Simulation summary

At the r2SCAN+rVV10 level, ScTe5 (space group Cmcm, orthorhombic) shows a volume of 33.5 Å³/atom.

According to r2SCAN, Tb2Fe12P7 (space group Pm, monoclinic) has a volume of 12.9 Å³/atom.

At the rev-vdW-DF2 level, InSbS (space group Pnma, orthorhombic) shows a volume of 28.5 Å³/atom.

At the r2SCAN+rVV10 level, Rb2TiTeO6 (space group Fm-3m, cubic) shows a volume of 12.4 Å³/atom.

According to HSE06, MgNb2O6 (space group Pbcn) has a volume of 11.3 Å³/atom. In experiments on MgNb2O6 (Pbcn), the volume is 11.31 Å³/atom (diffraction).

According to r2SCAN, pyrochlore erbium hafnate has a volume of 12.7 Å³/atom.

According to HSE06, Hg3Se2S (space group Cc) has a volume of 28.2 Å³/atom.

At the HSEsol level, zircon-type lutetium orthophosphate shows a volume of 11.3 Å³/atom. In experiments on LuPO4 (I41/amd), the volume is 11.44 Å³/atom (298 K, diffraction).

According to r2SCAN+D4, HgNO2 (space group P21/c) has a volume of 16.6 Å³/atom.

According to r2SCAN, Cu2ZnSiSe2S2 (space group P1, triclinic) has a volume of 19.5 Å³/atom.

At the r2SCAN+rVV10 level, NaAsF6 (space group R-3) shows a volume of 12.7 Å³/atom.

At the r2SCAN level, YRh3 (space group P6_3/mmc, hexagonal) shows a volume of 17.1 Å³/atom.

According to r2SCAN, Mn2FeAl3 (space group P4/mmm, tetragonal) has a volume of 13.3 Å³/atom.

According to r2SCAN, CaAgSi2 (space group Cmcm, orthorhombic) has a volume of 19.6 Å³/atom.

According to r2SCAN, HfAu (space group P4/nmm, tetragonal) has a volume of 19.3 Å³/atom.

According to HSE06, AlSiTe (space group R-3m, rhombohedral) has a volume of 28.8 Å³/atom.

At the HSE06 level, Ag2CdSnTe4 (space group I-4) shows a volume of 34.2 Å³/atom.

At the r2SCAN+rVV10 level, nitrosyl fluoride (space group P2_12_12_1, orthorhombic) shows a volume of 13.4 Å³/atom.

At the r2SCAN level, Fe13Ge3 (space group Pm-3m) shows a volume of 12.0 Å³/atom.

According to r2SCANh, SrCdB2O5 (space group C2/c, monoclinic) has a volume of 11.8 Å³/atom. Measurements on it find a volume of 11.88 Å³/atom (296 K, diffraction).

According to r2SCAN+rVV10, MnTa3Se8 (space group P-3m1, trigonal) has a volume of 22.6 Å³/atom.

At the HSE06 level, Bi2ZnF8 (space group C2/m, monoclinic) shows a volume of 14.8 Å³/atom.

At the r2SCAN level, Ba4Bi3O10 (space group I4/mmm, tetragonal) shows a volume of 17.4 Å³/atom.

At the r2SCAN level, Pd6SnSb (space group P4/mmm) shows a volume of 16.1 Å³/atom.

According to r2SCAN, ordered Hf0.75Ti0.25N (space group Pm-3m, cubic) has a volume of 11.2 Å³/atom.

According to r2SCAN, Ca2Pb3Bi3 (space group Pmmm) has a volume of 30.4 Å³/atom.

According to r2SCAN, La2Co2Br (space group P-6m2, hexagonal) has a volume of 24.9 Å³/atom.

According to r2SCAN, Ba3Ag8 (space group C2/m, monoclinic) has a volume of 27.5 Å³/atom.

At the r2SCAN level, Pd5P (space group C2/m, monoclinic) shows a volume of 14.9 Å³/atom.

At the r2SCANh level, FeVMoO7 (space group P-1, triclinic) shows a volume of 14.2 Å³/atom. As measured, it has a volume of 14.30 Å³/atom (153 K, diffraction).

At the PBE0 level, K2Ga4O7 (space group P-31m) shows a volume of 11.9 Å³/atom.

At the r2SCAN+U level, ilmenite-type zinc tin trioxide shows a volume of 11.4 Å³/atom.